DFT results

GeSe, sheet by DFT-HSE06 => electron affinity (EA) 3.13 eV
WSSe, sheet, +3.2% biaxial strain in its plane by DFT-PBE => m_e* 0.30 m0
Cu3Au-type AuAg₃ by DFT-r2SCAN => bulk elastic modulus 115 GPa
ScAlSi2O7 (C2) by DFT-PBEsol => V/N 10.5 Å³/atom
ordered HfSn₀.₅Si₀.₅O₄ (I-4m2) by DFT-PBEsol => C33 446.3 GPa, C44 54.55 GPa, polycrystalline Poisson's ratio ν (Hill average) 0.354, longitudinal wave velocity of the polycrystalline aggregate 6.411 km/s, transverse sound velocity v_t of the polycrystalline aggregate 3.047 km/s, θ_D from elastic constants 447.8 K
GaS, sheet, +1.5% biaxial strain in its plane by PBE0@PBE => calculated band gap 3.64 eV
Sn5O6 (P21/c), -2% uniaxial strain along [001] by PBE+D3(BJ) => maximum first-shell Sn–neighbour separation r_max 2.156 Å, mean transverse strain ε_trans 0.874 %
InBN2 (P-6m2) by rev-vdW-DF2 => V/N 12.9 Å³/atom
SrZrO₂Br₂ (P4mm) by PBE+rVV10L => hole effective mass (harmonic mean over directions) 1.518 m0
molybdenum(IV) telluride, isolated sheet, in-plane uniaxial ε = +3%, ⊥ shortest lattice translation by HSE06@PBE => ionisation energy 4.97 eV
Al5InGa2Sb2As6 (Pm) by PBE+rVV10L => calculated band gap 0.48 eV
In₂Ag₃Sn₂ (C2/m) by DFT-PBE => average DOS within approximately ±0.2 eV of the Fermi level 0.365 states/eV per atom
Ca₂SbVO₆ (P2₁/c) by CHGNet 0.3.0 (machine-learned potential) (remark: without LO-TO splitting) => highest-frequency Γ mode without LO–TO splitting 622 cm⁻¹
HfPtGe₂ (Pmn2₁), (001) plane strained biaxially by +2%, remaining dimensions unchanged by PET-OMAD-S (machine-learned potential) => total energy per atom referenced to zero strain 12.36 meV/atom, average in-plane stress (tensile positive) 5.393 GPa
ordered Rb₀.₅Na₀.₅F (R-3m) by DFT-PBE => V/N 17.9 Å³/atom
LaFePtGa₂ (I-4m2) by MACE-MPA-0 (machine-learned potential) => lowest optical phonon frequency at Γ (imaginary shown as negative) 63.64 cm⁻¹
Ga₂AlSb₃ (P3m1), P3m1-ordered, unlike-pair fraction 33% by LAK (remark: doubtful: it includes the strain energy of another functional's geometry) => formation energy from the elements -0.26 eV per atom
TlAlPAs (P3m1), in the InAlPAs lattice by DFT (LDA) => calculated band gap 0.00 eV
K2NaGaAs2 (Ibam), -3% biaxial strain in the (001) plane, other dimensions held by DFT-PBEsol (remark: doubtful) => hole effective mass (harmonic mean over directions) 0.392 m0
ordered Hf₀.₅Zr₀.₅SnS₄ (Pm), ε_biax = +1% in the (001) plane by PBE+D3(BJ) => maximum first-shell S–neighbour separation r_max 2.640 Å, lattice strain perpendicular to the (001) planes -0.679 %
gamma-tellurium(IV) oxide by DFT-PBE => lattice parameter along the a axis 4.476 Å, length of lattice vector b 5.111 Å, cell parameter along the c axis 8.820 Å, mass density 5.254 g/cc, average nearest-neighbor distance ⟨d_NN⟩ 1.899 Å, minimum first-shell distance around O 1.881 Å; vs measured: a = 4.343 Å (single crystal, 296 K, single-crystal X-ray diffraction, on the paper's own axes); TeO2 (P41212): density 5.75 g/cm³
Mg₃Cu₃S₅Se (P3m1) by PET-OMat-S (machine-learned potential) => lowest optical phonon frequency at Γ (imaginary shown as negative) 25.83 cm⁻¹
IrPt₃GeSi₃ (Pm) by DFT-PBEsol => lattice parameter along the a axis 5.517 Å, length of lattice vector b 3.616 Å, cell parameter along the c axis 6.001 Å, mass density 12.96 g/cc, average nearest-neighbor distance ⟨d_NN⟩ 2.415 Å, angle β between the conventional lattice vectors a and c 90.23 degrees
ordered In₀.₇₅Ga₀.₂₅S, isolated sheet, both in-plane lattice constants changed by +1% by HSE03 (remark: doubtful) => electron affinity (EA) 4.26 eV
TaVO5 (I4mm) by DFT-r2SCAN => formation energy from the elements -2.60 eV per atom
Pb2HfSnO6 (Pmm2) by MACE-MPA-0 (machine-learned potential) (remark: without LO-TO splitting) => highest-frequency Γ mode without LO–TO splitting 678 cm⁻¹
ordered PbZr₀.₅Ti₀.₅O₃ (P4/mmm), P = 2.5 GPa by DFT-PBEsol => V/N 13.0 Å³/atom
NbSi4C3Ge2 (P3m1) by DFT-PBE => average DOS within approximately ±0.2 eV of the Fermi level 0.382 states/eV per atom
Sb2AsPS8, sheet by DFT-r2SCAN => electron affinity (EA) 4.61 eV
GaInAsBi (R3m) by DFT (LDA) => bulk elastic modulus 51 GPa
cubic perovskite CsCdF3 (Pm-3m), +1% biaxial strain in the (001) plane by HSE06@PBE => calculated lowest direct bandgap 6.632 eV
ordered LiGa₀.₅Al₀.₅Ge (R3m), [11-20], [0001] shear strain component = +3.6% by DFT-PBEsol => calculated band gap 0.00 eV